Within GGA-PBEsol, D03 Fe<sub>3</sub>Ge (+1.5% uniaxial strain along [111]) is found to have a total magnetic moment per atom of 1.3 μ_B/atom. In the lab, unstrained Fe3Ge (Fm-3m) shows a saturation moment per atom of 1.323 μB (saturation magnetisation).
Within GGA-PBEsol, La<sub>2</sub>AgAuO<sub>4</sub> (P-1) (-1% uniaxial strain along [010]) is found to have a total energy per atom referenced to zero strain of 0.531 meV per atom and a σ (uniaxial, tension positive) of -0.832 GPa.
Within GGA-PBEsol, AgNi2VS4 (P-42m) is found to have an atomic volume of 20 A^3/atom.
Ni3Pd3AgBi (Amm2) (spins ferromagnetic) was studied in HISS, where its D(E) averaged from about 0.4 eV below to about 0.4 eV above E<sub>F</sub> equals 0.279 states/eV per atom, its DOS spin polarization near E<sub>F</sub> equals -0.73 % and its maximum local spin moment equals 0.972 μB.
Within HSE, CoAgAl<sub>6</sub> (R-3) is found to have a calculated bandgap of 0.0 eV.
Within PBEsol+DMFT, Cr2Pt3Cu (P4/mmm) is found to have a largest paramagnetic-state d-shell local moment at long times of 1.302 μB, a largest instantaneous d-shell magnetic moment of 2.442 μB and a mass enhancement factor of 2.312.
Within GGA-PBEsol, orthorhombic tantalum(V) nitride (+3% uniaxial strain along [001], other dimensions held) is found to have a m<sub>e</sub>* of 0.38 m0.
Tl2HCl (P4/mmm) was studied in r²SCAN, where its min. optical phonon freq. at Γ (imag. as negative) equals -487.1 cm^-1.
Within r²SCAN, Al2GeS (I-42d) (at 6 GPa) is found to have a hole effective mass (harmonic mean over directions) of 0.534 m0 and a median optical excitation energy of 4.445 eV.
B2 W<sub>0.5</sub>Mo<sub>0.5</sub> (-1% biaxial strain in the (001) plane) was studied in optB88-vdW, where its D(E) averaged from about 0.2 eV below to about 0.2 eV above E<sub>F</sub> equals 0.510 states/eV per atom, its mean magnitude of the group velocity on the Fermi surface equals 6.389 10⁵ m/s, its total energy per atom referenced to zero strain equals 5.216 meV per atom and its average in-plane stress (tensile positive) equals -5.529 GPa.
Within r2SCAN+D3(BJ), ordered Sc<sub>2</sub>Se<sub>1.5</sub>Te<sub>1.5</sub> (R-3m) (-0.75% biaxial strain in the (0001) plane) is found to have a hole effective mass (harmonic mean over directions) of 0.324 m0, a total energy per atom referenced to zero strain of 1.124 meV per atom and an average in-plane stress (tensile positive) of -0.830 GPa.
Sr2ZrTiO6 (P4/mmm) was studied in GW (G₀W₀@r2SCAN), where its calculated bandgap equals 3.6 eV.
Within GGA-PBEsol, VCo<sub>3</sub> (I4/mmm) (on the lattice of VPd3) (remark: doubtful) is found to have a D(E) averaged from about 0.2 eV below to about 0.2 eV above E<sub>F</sub> of 1.416 states/eV per atom, a mean magnitude of the group velocity on the Fermi surface of 2.243 10⁵ m/s, a DOS spin polarization near E<sub>F</sub> of -66.78 % and a maximum local spin moment of 1.520 μB.
CoNi<sub>2</sub>Pd<sub>3</sub> (R32) was studied in OFR2, where its D(E) averaged from about 0.2 eV below to about 0.2 eV above E<sub>F</sub> equals 1.368 states/eV per atom, its DOS spin polarization near E<sub>F</sub> equals -78.39 % and its maximum local spin moment equals 2.068 μB.
Within HSE, Fe<sub>3</sub>Co<sub>4</sub>Sn<sub>2</sub> (P-3m1) (on the lattice of Fe3Co4Ge2) is found to have a total magnetic moment per atom of 1.7 μ_B/atom.
ZrSeTe (P6<sub>3</sub>mc) was studied in DFT-LDA, where its D(E) averaged from about 0.2 eV below to about 0.2 eV above E<sub>F</sub> equals 0.306 states/eV per atom.